Calculated properties

Formula  Symmetry  System  measured  Theory  Remark  Highest-frequency Γ mode without LO–TO splitting [cm-1]
Pb<sub>4</sub>CdSTe<sub>4</sub>  #166  -  -  MACE-MPA-0 (machine-learned potential)  without LO-TO splitting  210
SnGe7Si4  P1  +1.6% biaxial strain in the (001) plane, other dimensions held  -  MACE-MPA-0 (machine-learned potential)  without LO-TO splitting  376
Na2ZnGeS3Te  #8  at the lattice parameters of Ag2ZnGeS3Te  -  PBEsol  without LO-TO splitting  399
IrPS  #31  -  -  PET-OMat-S+D3(BJ) (machine-learned potential)  without LO-TO splitting  500
BiInSe3  R3m  at 3 GPa  -  PET-OMat-S+D3(BJ) (machine-learned potential)  without LO-TO splitting  200
MnCoSi<sub>4</sub>  #123  -  -  PBEsol  without LO-TO splitting  524
MgCu<sub>2</sub>GeTe<sub>4</sub>  #121  -  -  PBEsol  without LO-TO splitting  259
WC-type RuB  -  -  -  optB88-vdW  without LO-TO splitting  515
CdTlP<sub>3</sub>O<sub>6</sub>  #146  -  -  PBEsol  without LO-TO splitting  1058
Ra3CaO4  Cmmm  -  -  HISS+SOC  without LO-TO splitting  448
LaIrH<sub>6</sub>  #166  -2.4% biaxial strain in the (11-20) plane  -  PBEsol  without LO-TO splitting  2092
BaSr2NiO4  C2/c  -  -  PBEsol  without LO-TO splitting  625
MoCoRh<sub>5</sub>Ge  #47  -  -  r²SCAN  without LO-TO splitting  259
Ir2PdGa  P4/mmm  on the lattice of Ir2NiGa  -  r²SCAN  without LO-TO splitting  288
Ca3Al2Te6  R3  -  -  PBEsol  without LO-TO splitting  325
VNiPt2  P4/mmm  -  -  PET-OMat-S (machine-learned potential)  without LO-TO splitting  213
3C-SiC  -  +3% biaxial strain in the (111) plane  unstrained SiC (3C (zinc blende), F-43m): highest zone-centre phonon 797.5 cm⁻¹ (292 K, FTIR reflectance)  PBEsol  without LO-TO splitting  772
CaLaAuGa  #216  -  -  vdW-DF-C09  without LO-TO splitting  179
Ga<sub>3</sub>AlPAs<sub>3</sub>  #25  -  -  PBEsol  without LO-TO splitting  412
Mg2HgZn5Se8  P3m1  -1.5% uniaxial strain along [11-20]  -  r²SCAN  without LO-TO splitting  340
La<sub>3</sub>Ga<sub>2</sub>  #139  +1.5% biaxial strain in the (001) plane  -  PBEsol  without LO-TO splitting  127
TeBr3  Cm  at 2 GPa  -  r²SCAN+D3(BJ)  without LO-TO splitting  232
SiGe  C2/m  at 2 GPa  Si0.5Ge0.5 (diamond-type random alloy, Fd-3m): highest zone-centre phonon 490 cm⁻¹ (film, 300 K, Raman scattering)  PBEsol  without LO-TO splitting  495
LiVF<sub>6</sub>  #12  -1.2% uniaxial strain along [001]  -  r²SCAN+D3(BJ)  without LO-TO splitting  692